| formula | symmetry | theory | calculated VBM–CBM gap [eV] | observed |
|---|---|---|---|---|
| CdInSbTe | No. 31 | r²SCAN+rVV10 | 0.57 | - |
| Cu2ZnSnTeSe3 | No. 8 | HSE06 | 0.50 | - |
| Nb-Fe-Al compound Nb2Fe3Al | No. 194 | r²SCAN | 0.00 | - |
| zirconium tungsten oxide (ZrW4O12) | No. 14 | HSE06 | 1.47 | - |
| silver magnesium indium sulfide (AgMg2InS4) | No. 8 | HSE06 | 1.72 | - |
| cadmium gallium oxide (CdGa5O8) | No. 216 | r²SCAN | 0.00 | - |
| silver nickel fluoride (Ag2NiF6) | No. 14 | r²SCAN | 0.00 | - |
| α-CaAlF5 | C2/c | DD-RSH-CAM | 14.42 | - |
| ScInN2 | Pmc21 | HSE06 | 2.81 | - |
| SnS2 | I-42d | r²SCAN | 2.35 | SnS2 (hexagonal, P-3m1): band gap = 2.3 eV |
| indium aluminum phosphide (In3AlP4) | No. 215 | an optimally tuned hybrid with spin-orbit coupling | 2.12 | In3AlP4 (alloy, P63mc): band gap = 2.05 eV (nanostructure, 300 K, cathodoluminescence) |
| PdPS | Pbcn | an optimally tuned hybrid with spin-orbit coupling | 1.67 | band gap = 1.45 eV |